Ga2 Mg1 Ni3 (P6$_3$/mmc, #194) by DFT (r2SCAN) -> magnetization M 0.00 μB per atom
FeUO4 (Pbcn), (111) surface by DFT (r2SCAN) -> surface energy per unit area 1.04 J m⁻²
Ag2 Ge1 Hg1 Se4 (102) surface (I$\bar{4}$2m, #121) by DFT (r2SCAN) -> surface energy per unit area 0.29 J m⁻²
olivine-type Ca$_2$SiS$_4$ by DFT (r2SCAN) -> bulk modulus 46 GPa
ZnAlSbTe (R3m) by hybrid DFT (HSE06) -> calculated E$_g$^dir 2.01 eV, calculated E$_g$ (with SOC) 1.77 eV
As1 Mn1 Ni1 (Pnma, #62) by DFT (r2SCAN) -> G 40 GPa, Young's modulus 108 GPa
LiTcO4·3H2O (P63mc) by r2SCAN+rVV10 -> G 17 GPa, Young's modulus 44 GPa
Ag2 B1 Ga1 Se4 (110) surface (I$\bar{4}$, #82) by DFT (r2SCAN) -> surface energy per unit area 0.55 J m⁻²
Ra3Ge4P6 (P21/m) by DFT (r2SCAN) -> magnetization M 0.00 μB per atom
S3 Zr1 (P2$_1$/m, #11) by HSE06, with r2SCAN's spin-orbit correction -> calculated absorber band gap in the cell 1.97 eV; vs experimental value: band gap 1.91 eV
Ni3Si (P63/mmc) by DFT (r2SCAN) -> G 79 GPa, Young's modulus 213 GPa; vs experimental value: Ni3Si (Pm-3m): Young's modulus 139.3 GPa
defect chalcopyrite ZnGa2Se4 (I-4) by hybrid DFT (HSE06) -> calculated E$_g$^dir 2.52 eV, calculated E$_g$ (with SOC) 2.37 eV; vs experimental value: band gap 2.47 eV (powder, 295 K, diffuse reflectance), band gap 2.2 eV (defect chalcopyrite, 298 K, approximate)
calcite-type ScBO$_3$ by diffusion Monte Carlo on cohesion (with LDA's fixed nodes) -> DMC cohesive energy 6.96 eV/atom
Al2 C1 Te1 (I$\bar{4}$2d, #122) by DFT (r2SCAN) -> calculated electronic band gap 1.08 eV
Ca1 Cu1 F1 S1 (P4/nmm, #129) by r2SCAN+rVV10 -> calculated electronic band gap 2.13 eV
Cu4 S3 Tl1 (P4/mmm, #123) by DFT (r2SCAN) -> magnetization M 0.00 μB per atom
chalcopyrite CuBS$_2$ by AFQMC on the volume (with the RPA's size correction) -> auxiliary-field QMC bulk modulus B 115.9 GPa, equilibrium volume V$_0$ from auxiliary-field QMC 14.07 A^3/atom, AFQMC volume correction 0.1 %
Ni1 O3 Te1 (Pnma, #62) by r2SCAN+U -> E$_{form}$ -1.18 eV/atom
Ge1 La1 Pd2 Sb1 (P4/nmm, #129) by DFT (r2SCAN) -> bulk modulus 110 GPa
Fe1 Ga1 Mn1 (P6$_3$/mmc, #194) by DFT (r2SCAN) -> energy of the lowest non-ferromagnetic order relative to the ferromagnetic state 29.5 meV per magnetic atom
GaAlN2 (P3m1) by derived from G0W0 from HSE06 -> E$_g$(G0W0) − E$_g$(HSE06) 0.80 eV
SrBiO3 (P21/c) by hybrid DFT (HSE06) -> calculated electronic band gap 1.20 eV
Li1 O4 Sn1 V1 (Imma, #74) by r2SCAN+U+rVV10 -> calculated E$_g$^dir 1.56 eV
Ag1 Bi1 (P6$_3$/mmc, #194) by r2SCAN+rVV10 -> calculated electronic band gap 0.00 eV; vs experimental value: Ag1 Bi1 (phase not stated): band gap 0 eV (a metal, no gap)